DFT results

When CaAu2In [Fm-3m, No. 225] is calculated with PET-OMAD-S (machine-learned potential), the V/N is 20.5 A^3/atom.
Measurements on SBr (Aea2) at ambient pressure find a volume of 30.02 Å³/atom (diffraction). When SBr [Aea2, No. 41] (at a pressure of 2 GPa) is calculated with HSE06+D3, the V/N is 26.7 A^3/atom.
When CsAlTe2 [C2/c, No. 15] is calculated with PET-OMat-S (machine-learned potential), the V/N is 43.7 A^3/atom.
We ran PET-OMAD-S (machine-learned potential) on RuRh3Al4 [P4/mmm, No. 123] and found that its V/N is 13.1 A^3/atom.
We ran HSE06 hybrid DFT on CsWBr6 [R-3m, No. 166] and found that its V/N is 37.6 A^3/atom.
We ran DFT (PBEsol) on K2HOCl [P2_1/m, No. 11] (+1% [001] uniaxial strain) and found that its V/N is 20.6 A^3/atom.
When ZnIn2SiO6 [R3, No. 146] is calculated with MACE-MPA-0+D3(BJ) (machine-learned potential), the V/N is 10.8 A^3/atom.
When TaNb5S6 [P-31m, No. 162] ((0001) biaxial strain, ε = +3%) is calculated with r2SCAN meta-GGA, the V/N is 16.1 A^3/atom.
We ran DFT (PBEsol) on PbSi3 [P-6m2, No. 187] and found that its V/N is 24.1 A^3/atom.
Experimentally, In (I4/mmm) has a volume of 26.02 Å³/atom (diffraction). When In [R-3m, No. 166] is calculated with DFT (PBEsol), the V/N is 25.6 A^3/atom.
When NbNi2Si2 [I4/mmm, No. 139] is calculated with AM05, the V/N is 12.6 A^3/atom.
When Cs2KNaOAt2 [Immm] is calculated with HSE06 hybrid DFT, the V/N is 40.5 A^3/atom.
We ran PET-OMAD-S (machine-learned potential) on Ta8Zr3Nb [C2/m] and found that its V/N is 18.6 A^3/atom.
When ZrS3 [P21/m] (-2.4% biaxial strain in the (001) plane) is calculated with GFN1-xTB (tight binding) (remark: doubtful: it relaxed to a cell whose proportions differ from the given one's by over 8%), the V/N is 18.5 A^3/atom.
We ran r2SCAN meta-GGA on TaP [Pnma] and found that its V/N is 16.2 A^3/atom.
We ran B3LYP+SOC on Cd2Sn2AsSb3 [C2, No. 5] (+3% [100] uniaxial strain) and found that its V/N is 35.5 A^3/atom.
Measurements on SrO (Fm-3m) find a volume of 14.99 Å³/atom (diffraction). We ran r2SCAN meta-GGA on rock salt SrO and found that its V/N is 17.3 A^3/atom.
When HfMoGe [Pnma] (+4.5% biaxial strain in the (100) plane) is calculated with SevenNet-l3i5 (machine-learned potential), the V/N is 17.9 A^3/atom.
Experiment gives unstrained CdS (P63mc) a volume of 25.12 Å³/atom (diffraction). When wurtzite CdS [P6_3mc, No. 186] (+1% [0001] uniaxial strain) is calculated with r2SCAN meta-GGA, the V/N is 25.6 A^3/atom.
We ran AM05 on FeIr7 [Fm-3m, No. 225] (remark: not the ground state) and found that its V/N is 13.7 A^3/atom.
When NbWC [P4/nmm, No. 129] is calculated with PET-MAD-S 1.6 (machine-learned potential), the V/N is 13.1 A^3/atom.
When Sn4GeSi3 [R3m] is calculated with GFN1-xTB (tight binding), the V/N is 27.8 A^3/atom.
When Sr3VPO8 [R3m, No. 160] (at a pressure of 10 GPa) is calculated with r2SCAN+D3(BJ)-ATM, the V/N is 12.2 A^3/atom.
When Rh3Sn [I4/mmm, No. 139] ((100) biaxial strain, ε = -3%) is calculated with SevenNet-l3i5 (machine-learned potential), the V/N is 15.4 A^3/atom.